DFT results

BaBe2CdB2O6F2 [P-3] (on the lattice of BaBe2ZnB2O6F2) was studied in DD-r2SCANH, where its theoretical band gap equals 8.47 eV.
Within DFT (r2SCAN), Al<sub>3</sub>AgNi<sub>2</sub>Y<sub>3</sub> [P-62m] is found to have a theoretical band gap of 0.00 eV.
SiBiSe<sub>3</sub> [R-3] was studied in evGW@r2SCAN, where its theoretical band gap equals 1.75 eV.
Ta4IrCu3 [Pmmm] (+1.5% uniaxial strain along [010]) was studied in rev-vdW-DF2, where its theoretical band gap equals 0.00 eV.
Within hybrid DFT (HSE06), SnFe<sub>3</sub> [P6<sub>3</sub>/mmc] (+1% biaxial (10-10) strain at constant perpendicular cell length) is found to have a theoretical band gap of 0.00 eV.
α-CdP<sub>2</sub> (external pressure of 3 GPa) was studied in vdW-DF-cx, where its theoretical band gap equals 1.44 eV. As measured, CdP2 (phase not stated) at ambient pressure has a band gap of 2.02 eV.
Within GW (G0W0@HSE06), MnK<sub>2</sub>GeF<sub>6</sub> [R-3] (+1% (0001) biaxial strain) is found to have a theoretical band gap of 5.80 eV.
Within mTASK, fcc Ar is found to have a theoretical band gap of 14.88 eV. Experiment gives it a band gap of 14.16 eV (limit of the j=3/2 exciton series).
Within hybrid DFT (HSE06), Sc<sub>4</sub>P<sub>3</sub>S [Cmmm] (+1.6% biaxial (100) strain at constant perpendicular cell length) is found to have a theoretical band gap of 0.00 eV.
Within HSEsol, Al<sub>3</sub>Cu<sub>8</sub>CoTi<sub>4</sub> [P4/mmm] (external pressure of 8 GPa) (remark: doubtful: the cell isn't fully relaxed) is found to have a theoretical band gap of 0.00 eV.
Within HSE06+D3(BJ), C40H24S2 [P-1] (at 3 GPa) is found to have a theoretical band gap of 0.95 eV. Measurements on C40H24S2 (P-1) find an optical gap of 1.81 eV (film, UV-vis absorption onset).
InPt<sub>3</sub>Sc<sub>4</sub> [R-3m] was studied in DFT (r2SCAN), where its theoretical band gap equals 0.00 eV.
Within DFT-LDA, Co<sub>4</sub>V<sub>3</sub>TiGe<sub>4</sub> [Pm] is found to have a theoretical band gap of 0.00 eV.
ordered Ga<sub>0.5</sub>Al<sub>0.5</sub>P<sub>0.625</sub>As<sub>0.375</sub> [Pmm2] was studied in hybrid DFT (HSE06), where its theoretical band gap equals 2.10 eV.
Within r2SCAN0, Al<sub>7</sub>P<sub>5</sub>As<sub>2</sub> [R3m] is found to have a theoretical band gap of 2.81 eV.
Within hybrid DFT (HSE06), Bi<sub>2</sub>FeTa<sub>6</sub> [P-62m] is found to have a theoretical band gap of 0.00 eV.
Within DFT (PBEsol), Pb<sub>3</sub>CdZr<sub>5</sub> [P6<sub>3</sub>/mcm] is found to have a theoretical band gap of 0.00 eV.
Within SCAN, skutterudite Os<sub>4</sub>LaAs<sub>12</sub> (external pressure of 3 GPa) is found to have a theoretical band gap of 0.00 eV. In the lab, Os4LaAs12 (Im-3) at ambient pressure shows a band gap of 0 eV (a metal, no gap).
Within DFT (r2SCAN), Al<sub>2</sub>Cu<sub>3</sub>RhZr<sub>2</sub> [P3m1] is found to have a theoretical band gap of 0.00 eV.
Rb<sub>2</sub>TeCl<sub>4</sub>Br<sub>2</sub> [I4/mmm] ([110] axis strained uniaxially by -1.6%) was studied in hybrid DFT (HSE06), where its theoretical band gap equals 2.99 eV.
Si2H8N2 [P21/c] (at 2 GPa) was studied in HSE06+D3, where its theoretical band gap equals 4.03 eV.
SnIn<sub>2</sub>Ni<sub>6</sub>Sb [P-6m2] was studied in SCAN, where its theoretical band gap equals 0.00 eV.
ordered Hf<sub>0.5</sub>Zr<sub>0.5</sub>Se<sub>1.75</sub>Te<sub>0.25</sub> [Pm] was studied in HSE06+D3, where its theoretical band gap equals 0.42 eV.
Within DFT (PBEsol), HfAg<sub>3</sub>NaO<sub>4</sub> [P-43m] is found to have a theoretical band gap of 0.00 eV.